Electronic dielectric constant: calculated and measured

### LiH (Fm-3m)
| source | value | notes |
|---|---|---|
| DFT (PBEsol) | 4.697 | calculated |
| HSE06 hybrid DFT | 3.97 | calculated |
| r2SCAN meta-GGA | 3.89 | calculated |
| DFT (PBE) | 4.388 | calculated |
| DFT-LDA | 4.871 | calculated |
| lab | 3.6 | table mostly at 300 K |
| lab | 3.61 | - |

### chalcopyrite CdGeAs2
| source | value | notes |
|---|---|---|
| r2SCAN+rVV10 with independent particles and r2SCAN+rVV10's gap, on the r2SCAN+rVV10 structure | 15.2 | calculated |
| r2SCAN+rVV10 with independent particles and HSE06's gap, on the r2SCAN+rVV10 structure | 13.2 | calculated |
| r2SCAN meta-GGA | 15.62 | calculated |
| r2SCAN+rVV10 with independent particles and G0W0's gap, on the r2SCAN+rVV10 structure | 13.7 | calculated |
| r2SCAN+rVV10 shifted to the HSE06 gap | 13.2 | calculated |
| lab | 12.984 | chalcopyrite, along c |
| lab | 12.867 | chalcopyrite, along c |
| lab | 12.253 | chalcopyrite, in the basal plane |

### triclinic TlSbS2
| source | value | notes |
|---|---|---|
| r2SCAN meta-GGA | 8.39 | calculated |
| PBE0 | 7.3 | calculated |
| DFT-LDA | 14.2 | calculated |
| DFT (PBE) | 8.84 | calculated |
| DFT (PBEsol) | 12.2 | calculated |
| lab | 10.732 | 300 K, refractive index dispersion |

### matlockite-type SrClF (P4/nmm)
| source | value | notes |
|---|---|---|
| r2SCAN+D3(BJ) | 2.779 | calculated |
| DFT (PBEsol) | 2.991 | calculated |
| HSE06 hybrid DFT | 2.72 | calculated |
| DFT (PBE) | 2.864 | calculated |
| r2SCAN meta-GGA | 2.76 | calculated |
| lab | 2.71 | in the basal plane |

### cubic perovskite RbCoF3
| source | value | notes |
|---|---|---|
| PBE+U | 2.56 | calculated |
| DFT (PBEsol) | 3.43 | calculated |
| r2SCAN+U with independent particles and HSE06's gap, on the r2SCAN+U structure | 2.37 | calculated |
| DFT (PBE) | 3.09 | calculated |
| HSE06 hybrid DFT | 2.37 | calculated |
| lab | 2.18 | infrared reflectivity fit |

### monoclinic WO3 (P21/c)
| source | value | notes |
|---|---|---|
| HSE06, on the structure from r2SCAN+U | 4.99 | calculated |
| r2SCAN shifted to the HSE06 gap | 5.19 | calculated |
| HSE06 hybrid DFT | 4.89 | calculated |
| r2SCAN meta-GGA | 5.32 | calculated |
| r2SCAN+U | 5.24 | calculated |
| lab | 5 | 300 K |

### cubic perovskite KMnF3 (Pm-3m)
| source | value | notes |
|---|---|---|
| r2SCAN+U shifted to the HSE06 gap | 2.16 | calculated |
| r2SCAN+U and HSE06 | 2.16 | calculated |
| HSE06 hybrid DFT | 2.16 | calculated |
| lab | 2.07 | infrared reflection |

### alpha-cristobalite SiO2 (P43212)
| source | value | notes |
|---|---|---|
| DFT (PBEsol) | 2.254 | calculated |
| DFT (PBE) | 2.22 | calculated |
| DFT-LDA | 2.315 | calculated |
| lab | 2.21 | in the basal plane |
| lab | 2.2 | along c |
| lab | 2.211 | in the basal plane |